First-principles data

EAM (force field) predicts that Ta3W [Immm] has a volume of 17.4 A^3/atom.
GGA-PBEsol predicts that MgCd3S2Se2 [R3m, #160] has a volume of 20.5 A^3/atom.
r²SCAN predicts that WTi2Al3 [Amm2, #38] has a volume of 15.6 A^3/atom.
mBEEF gives BeCN2 [I-42d, #122] a volume of 9.5 A^3/atom.
rev-vdW-DF2 gives MoO3 [Cmcm, #63] (+0.8% (100) biaxial strain) a volume of 12.9 A^3/atom. In experiments on unstrained MoO3 (Pnma), the volume is 12.69 Å³/atom (diffraction).
BEEF-vdW predicts that LaPtGeSi [Cmcm] has a volume of 20.8 A^3/atom.
PBE0 predicts that RbHSe [P21/m] has a volume of 30.1 A^3/atom.
SevenNet-l3i5 (machine-learned potential) gives BaRuPtO6 [P-31m] a volume of 15.4 A^3/atom.
MACE-MPA-0 (machine-learned potential) gives Hf2V3Fe [R-3m, #166] a volume of 15.7 A^3/atom.
GGA-PBEsol gives La2MoO2 [I4/mmm, #139] a volume of 21.3 A^3/atom.
HSE06+D3 gives La2GeCl2 [R-3m, #166] a volume of 31.2 A^3/atom.
GGA-PBEsol gives InAl4As4Sb [R3m, #160] a volume of 25.2 A^3/atom.
PET-OMat-S (machine-learned potential) gives H4MnAs3NS6 [R3, #146] a volume of 18.6 A^3/atom. When it is measured, the volume is 17.63 Å³/atom (93 K, diffraction).
MS2 gives Sr5PbTe6 [P-31m, #162] a volume of 37.4 A^3/atom.
WC predicts that rock-salt ScP [Fm-3m] has a volume of 18.2 A^3/atom. Measurements on ScP (Fm-3m) find a volume of 18.74 Å³/atom (diffraction).
HSE gives CO2 [Cc, #9] a volume of 7.9 A^3/atom. As measured, CO2 (Pa-3) has a volume of 14.82 Å³/atom (150 K, diffraction).
GGA-PBEsol gives KHg2Cl5 [Immm, #71] a volume of 24.8 A^3/atom.
r²SCAN+D3(BJ) predicts that HfVSn2S8 [P3m1, #156] (+1% (0001) biaxial strain) has a volume of 21.7 A^3/atom.
HSE gives stannite Cu2CdGeSe4 [I-42m, #121] (-1.5% (100) biaxial strain) a volume of 23.1 A^3/atom.
GGA-PBEsol gives CoPd3Pt3 [R3m, #160] (ferromagnetic (0001) sheets with alternating magnetization) a volume of 14.3 A^3/atom.
r²SCAN+rVV10 gives Pt3Ni3Cd2 [Pmmm, #47] a volume of 14.3 A^3/atom.
EAM (force field) predicts that Au3Ag4 [Immm] has a volume of 16.8 A^3/atom.
WC gives Ni3Sb [Pm-3m, #221] a volume of 12.5 A^3/atom. Experiment gives Ni3Sb (Pmmn) a volume of 13.02 Å³/atom (diffraction).
rev-vdW-DF2 predicts that HF3 [P2_1/m, #11] (remark: doubtful) has a volume of 12.0 A^3/atom.